Computed values

AlZnMgSr in #216, pressure: 1.5 GPa; LDA+U (remark: without LO-TO splitting); highest Γ-point phonon frequency: 238 cm⁻¹
WRh2 in Immm; PET-OMat-S (machine-learned potential) (remark: without LO-TO splitting); highest Γ-point phonon frequency: 210 cm⁻¹
AuRbCsF6 in #8; PET-MAD-S 1.6 (machine-learned potential) (remark: without LO-TO splitting); highest Γ-point phonon frequency: 574 cm⁻¹
HgMgSe2 in #156; SevenNet-l3i5 (machine-learned potential) (remark: without LO-TO splitting); highest Γ-point phonon frequency: 268 cm⁻¹
NbFr2SeCl5 in #107, +3% axial strain in the [001] direction; DFT (r2SCAN) (remark: without LO-TO splitting); highest Γ-point phonon frequency: 337 cm⁻¹
SnGe in #12, pressure: 2 GPa; DFT (r2SCAN) (remark: without LO-TO splitting); highest Γ-point phonon frequency: 276 cm⁻¹
WSCl4 in #2, pressure: 1.5 GPa; r2SCAN+D3(BJ) (remark: without LO-TO splitting); highest Γ-point phonon frequency: 574 cm⁻¹
Pt6SnPb5 in R32, -0.75% biaxial strain in the (0001) plane; DFT (r2SCAN) (remark: without LO-TO splitting); highest Γ-point phonon frequency: 168 cm⁻¹
WSi2 in #181, lattice parameters set to MnSi2 values; DFT-PBEsol (remark: without LO-TO splitting); highest Γ-point phonon frequency: 521 cm⁻¹; vs measured: WSi2 (I4/mmm): highest zone-centre phonon 450 cm⁻¹ (film, Raman scattering)
cubic AlN in #216, pressure: 6 GPa; DFT (r2SCAN) (remark: without LO-TO splitting); highest Γ-point phonon frequency: 694 cm⁻¹; vs measured: AlN (F-43m): highest zone-centre phonon 646 cm⁻¹ (film, infrared spectroscopic ellipsometry)
In2SrSe4 in #97; WC (remark: without LO-TO splitting); highest Γ-point phonon frequency: 240 cm⁻¹
M'-LuTaO4 in P2/c, -1.2% biaxial strain in the (100) plane; DFT (r2SCAN) (remark: without LO-TO splitting); highest Γ-point phonon frequency: 823 cm⁻¹
InSr3O in #221, ε_biax = -2% in the (001) plane; SevenNet-l3i5 (machine-learned potential) (remark: without LO-TO splitting); highest Γ-point phonon frequency: 254 cm⁻¹
SnPb3SeTe3 in #123, under biaxial strain of +3% in the (001) plane, other dimensions fixed; GFN1-xTB (tight binding) (remark: without LO-TO splitting); highest Γ-point phonon frequency: 181 cm⁻¹
SrAg5 in F-43m, on the lattice of CaAg5; DFT-PBEsol (remark: without LO-TO splitting); highest Γ-point phonon frequency: 252 cm⁻¹
HgNa2Cl3I in #1, lattice parameters set to Ag2HgCl3I values; DFT-PBEsol (remark: without LO-TO splitting); highest Γ-point phonon frequency: 252 cm⁻¹
CoB in #187; optB88-vdW (remark: without LO-TO splitting); highest Γ-point phonon frequency: 562 cm⁻¹
CuPdLa2Ge2 in #187, +1.6% axial strain in the [1-100] direction; hybrid DFT (HSE06) (remark: without LO-TO splitting); highest Γ-point phonon frequency: 215 cm⁻¹
CoHf2 in #164; DFT-PBEsol (remark: without LO-TO splitting); highest Γ-point phonon frequency: 168 cm⁻¹
Ga4NP2As in #8, ε_biax = +2.4% in the (001) plane; DFT (r2SCAN) (remark: without LO-TO splitting); highest Γ-point phonon frequency: 547 cm⁻¹
L12 Ir3Ti; DFT (r2SCAN) (remark: without LO-TO splitting); highest Γ-point phonon frequency: 209 cm⁻¹
Na2BrCl in #65; DFT-PBEsol (remark: without LO-TO splitting); highest Γ-point phonon frequency: 206 cm⁻¹
CdAu2I4 in #121; B3LYP+SOC (remark: without LO-TO splitting); highest Γ-point phonon frequency: 128 cm⁻¹
ZnCuNiY in #160; hybrid DFT (HSE06) (remark: without LO-TO splitting); highest Γ-point phonon frequency: 224 cm⁻¹